Simulation summary

Task: estimate the DFT (r2SCAN) result for Mo₁₃Nb₃(01-15) surface in R-3m.
Answer: surface energy 3.21 J/m2

Task: estimate the r²SCAN+rVV10 result for VAg₃Te₄ in P-43m.
Answer: theoretical band gap 0.66 eV

Task: estimate the Boltzmann equation in r²SCAN result for Al₅O₉B in Cmc2₁.
Answer: share of the lattice thermal conductivity that is tunnelling between modes at 300 K by the Boltzmann equation in r2SCAN 7.64 %, ratio of the best direction's lattice thermal conductivity to the worst's at 300 K by the Boltzmann equation in r2SCAN 1.69, lattice thermal conductivity in its worst direction at 300 K by the Boltzmann equation in r2SCAN 6.85 W/(m K), mean width of the phonons, as a share of their frequency, in r2SCAN at 300 K 1.1 % and mean lattice thermal conductivity in r2SCAN at 300 K 9.24 W/(m K)
In experiments on it, the thermal conductivity is 4.96 W/(m K) (ceramic, 298 K, 99% dense).

Task: estimate the r²SCAN+U with independent particles and r²SCAN+U's gap, at long wavelengths result for Mo₃Li₄O₈ in C2.
Answer: long-wave birefringence by independent particles 0.290 and long-wave refractive index by independent particles 2.21

Q: What does r²SCAN+rVV10 give for In₃S(11-23) surface in R-3m?
A: The surface energy is 0.48 J/m2.

Q: What does DFT (r2SCAN) give for CaIn2P2 in P63/mmc?
A: The bulk modulus is 60 GPa.

Task: estimate the r²SCAN+rVV10 result for BaCs₂Br₄ in I-42d.
Answer: formation energy -2.25 eV/atom

Task: estimate the DFT (r2SCAN) result for Hf₂Cd₃O₇ in Cmc2₁.
Answer: volume 12.9 Å³/atom

Task: estimate the r²SCAN+DMFT at 600 K with a fixed double counting, paramagnetic, with an assumed rate for phonons result for Fe5Al6 in I4/mmm (double counting: fixed, bands: r2scan, kelvin: 600) (remark: with mostly assumed scattering).
Answer: paramagnet's resistivity at 600 K by DMFT 60 μΩ cm

Q: What does DFT (r2SCAN) give for MAB phase AlMn₂B₂ in Cmmm?
A: The ratio of the second-greatest to the greatest of the three principal plasma energies is 0.95, the share of sunlight that a flat surface absorbs is 48 %, the transmittance of daylight through a film 200 nm thick is 0.00 %, the plasmonic quality −ε1/ε2 at 555 nm is 0.00, the reflectance at 555 nm is 44 % and the contrast of the reflectance between polarisations at 555 nm is 9 points.

Task: estimate the DFT (r2SCAN) result for Ti₂LiN in P6₃/mmc.
Answer: magnetic moment 0.00 μB/atom

Q: What does DFT (r2SCAN) give for Zn₃NiY₃Ge₂(21-30) surface in P-62m (NSP calculation)?
A: The surface energy is 1.36 J/m2.

Q: What does DFT (r2SCAN) give for the (210) surface of Tm5Rh4Ge10 in P4/mbm?
A: The surface energy is 1.41 J/m2.

Task: estimate the hybrid DFT (HSE06) result for TiLi₂TeO₆ in Pnn2.
Answer: theoretical band gap 4.24 eV
As measured, it has a band gap of 3.67 eV.

Task: estimate the DFT (r2SCAN) result for CuNi₂Sc₂ in Immm.
Answer: product of λ and the phonons' mean square energy 124.4 meV² and logarithmic mean energy of the phonons that couple in r2SCAN, with any correction for spin-orbit coupling 17.0 meV

Q: What does hybrid DFT (HSE06) give for RbPSe3 in P3121 (remark: or more)?
A: The hole mass in HSE06, in the heaviest direction is 50 mₑ.

Q: What does r²SCAN+rVV10 with the gap of HSE06, with independent particles give for In₅As₃Se₃ in Pmm2?
A: The highest principal refractive index at 1550 nm is 3.03.

Task: estimate the DFT (r2SCAN) result for double perovskite CaBa₂TeO₆.
Answer: theoretical least direct gap 4.17 eV

Task: estimate the r²SCAN+U result for VIn₃O₆ in R-3.
Answer: lowest optical vibration 91 cm⁻¹

Task: estimate the DFT (r2SCAN) result for PrKTe₄ in P4/nbm.
Answer: lattice thermal conductivity along a at 300 K by the Boltzmann equation in r2SCAN 1.51 W/(m K), lattice thermal conductivity along b at 300 K by the Boltzmann equation in r2SCAN 1.51 W/(m K), lattice thermal conductivity along c at 300 K by the Boltzmann equation in r2SCAN 0.45 W/(m K), free path beyond which half of the heat is carried at 300 K by the Boltzmann equation in r2SCAN 17.9 nm, mean lattice thermal conductivity with one isotope of each element at 300 K by the Boltzmann equation in r2SCAN 1.17 W/(m K) and share of the heat-carrying phonons' scattering that is by four-phonon collisions at 300 K by the Boltzmann equation in r2SCAN 7.5 %

Q: What does DFT (r2SCAN) give for Th₂NdAs₃ in Immm?
A: The phonon-limited resistivity at 300 K along the best direction is 15.99 μΩ cm.

Q: What does DFT (r2SCAN) give for TaLi₅O₅(110) surface in C2/m?
A: The surface energy is 0.81 J/m2.

Q: What does Boltzmann equation in r²SCAN+U, with Sr's mass set to 137.3 give for SrFePO₄F₂ in P2₁/c (temperature: 300, mass of: Sr, mass: 137.3) (remark: without scattering by spins)?
A: The lattice thermal conductivity along b at 300 K by the Boltzmann equation in r2SCAN+U, with one element's mass changed is 0.73 W/(m K) and the lattice thermal conductivity along c at 300 K by the Boltzmann equation in r2SCAN+U, with one element's mass changed is 1.50 W/(m K).

Q: What does DFT (r2SCAN) give for GaPt₈ in I4/mmm?
A: The shear modulus is 65 GPa and the Young's modulus is 179 GPa.

Task: estimate the DFT (r2SCAN) result for CsCl-type BePd.
Answer: resistivity at 300 K 10.1 μΩ cm

Q: What does DFT (r2SCAN) give for Sc₃N₂ in R-3m?
A: The theoretical band gap is 0.00 eV.

Task: estimate the DFT (r2SCAN) result for Ca₂O₂F₂(001) surface in C2/m.
Answer: surface energy 0.45 J/m2

Task: estimate the DFT (r2SCAN) result for Rh₃Sr₄C₅ in C2/m.
Answer: density 5.23 g/cm³, energy above competing phases -31 meV/atom, cohesive energy 5.38 eV/atom and states at Fermi level 0.26 per eV per atom

Q: What does DFT (r2SCAN) give for SnGaCu₂ in Fm-3m?
A: The formation energy is 0.24 eV/atom.

Task: estimate the DFT (r2SCAN) result for SnSrO₃ in R-3.
Answer: shear modulus 50 GPa and Young's modulus 132 GPa

Q: What does hybrid DFT (HSE06) give for Hf₂Lu₂O₇ in C2/m?
A: The lattice thermal conductivity in HSE06 at 300 K in the best direction is 5.84 W/(m K).

Q: What does DFT (r2SCAN) give for Pd₂AsTe in P-6m2?
A: The magnetic moment is 0.00 μB/atom.